Computed values

We ran GGA-PBEsol on BiGaSO6 in P312, no. 149 and found that its elastic Debye temperature is 485.6 K.
When tetragonal lead titanium oxide (+1.5% strain applied along the [110] axis) is calculated with DFT-LDA, the computed band gap is 1.66 eV.
We ran GGA-PBEsol on ordered SrCaMgSb1.5As0.5 in Cm, no. 8 and found that its mean electron mass is 0.27 m_e.
When cadmium gallium sulfide in I-4, no. 82 (in the ZnGa2S4 lattice) is calculated with HSE, the computed smallest direct gap is 3.494 eV. Experimentally, unstrained CdGa2S4 (thiogallate, I-4) has a smallest direct gap of 3.25 eV (300 K, forbidden transition, optical).
We ran MACE-MPA-0 (machine-learned potential) on intermetallic V4In3 in P6/mmm, no. 191 (remark: not the ground state; without LO-TO splitting) and found that its top optical phonon is 256 cm-1.
When CuAl3 in P21/m (on the lattice of AgAl3) is calculated with GGA-PBEsol, the density of states within about 0.2 eV of the Fermi level is 0.360 states/eV per atom.
We ran HSE on Heusler FeCo2Ge in Fm-3m, no. 225 (+2.4% [110] uniaxial strain, lateral dimensions fixed) and found that its lowest optical phonon at the zone centre (negative if imaginary) is 181.2 cm⁻¹.
When ZnHfN2 (zinc hafnium nitride) in R-3m, no. 166 is calculated with TASK, the hole mass (harmonic mean over directions) is 0.577 m_e.
We ran GGA-PBEsol on HgIn2Se4 in P-42m and found that its lowest optical phonon at the zone centre (negative if imaginary) is 39.27 cm⁻¹.
We ran r²SCAN on TlMgInI2Br4 in C2, no. 5 and found that its mean electron mass is 0.86 m_e.
We ran PBEsol+SOC on intermetallic ZrPtSn in P-62m, no. 189 (remark: doubtful: it includes the strain energy of another functional's geometry) and found that its energy of formation is -0.84 eV/atom.
We ran CAM-B3LYP on β-mercury(II) sulfide in F-43m, no. 216 and found that its computed band gap is 2.70 eV. As measured, HgS (F-43m) has an optical gap of 0.54 eV (film, absorption edge from transmission and reflection).
When hcp Ga in P63/mmc is calculated with WC, the volume is 18.0 Å³/atom. As measured, Ga (Cmcm) has a volume of 18.63 Å³/atom (220 K, diffraction).
We ran PBEsol+D3(BJ) on Cs5AgCl4 (cesium silver chloride) in I4/mmm, no. 139 (-1.6% strain applied along the [001] axis) and found that its energy relative to the unstrained cell is 1.446 meV/atom and its uniaxial stress, positive in tension is -0.686 GPa.
When Ag2ZnSnS4 in I-42m is calculated with r²SCAN, the energy of formation is -0.50 eV/atom.
We ran r²SCAN on intermetallic AgTaWMo in Pmmm, no. 47 and found that its density of states within about 0.2 eV of the Fermi level is 0.744 states/eV per atom, its mean Fermi velocity is 4.193 10⁵ m/s, its Drude plasma energy (mean over directions) is 4.977 eV and its resistivity times mean free path, ρλ (mean over directions) is 9.518 10⁻¹⁶ Ω m².
We ran DFT-LDA on ordered HfTaSi0.25Ge0.75 in Amm2, no. 38 and found that its computed band gap is 0.00 eV.
We ran GGA-PBEsol on intermetallic Zr2TaMo3 in P2/m, no. 10 and found that its phonon-limited resistivity at 300 K is 20.3 μΩ cm.
When Ca2WS5 in C2 is calculated with GGA-PBEsol (remark: doubtful), the mean electronic relative permittivity is 7.295 and the long-wavelength refractive index (mean over directions) is 2.701.
When Na2PbCdCl6 (sodium lead cadmium chloride) in R3, no. 146 (+1% strain applied along the [1-100] axis) is calculated with r²SCAN, the static permittivity is 10.0.
When intermetallic NbPt3 in Pm-3m, no. 221 ((001) plane strained biaxially by -0.5%) is calculated with BEEF-vdW, the volume is 16.1 Å³/atom. In experiments on unstrained NbPt3 (P21/m), the volume is 15.35 Å³/atom (diffraction).
We ran HSE on RbCu2VS4 (rubidium copper vanadium sulfide) in Ama2, no. 40 (applied [100]–[010] shear of +2.25%) and found that its computed band gap is 2.18 eV. Experimentally, unstrained RbCu2VS4 (Ama2) has a band gap of 1.45 eV (optical measurement).
We ran PET-MAD-S 1.6 (machine-learned potential) on intermetallic Nb2Cu in P2_1/m, no. 11 (in the V2Cu lattice) (remark: without LO-TO splitting) and found that its top optical phonon is 357 cm-1.
When Mg2CdP2 in P3m1 (on the lattice of Mg2ZnP2) is calculated with r²SCAN, the mean distance to the nearest neighbour is 2.544 Å and the mean distance from the Cd site to its 7 nearest neighbours is 2.709 Å.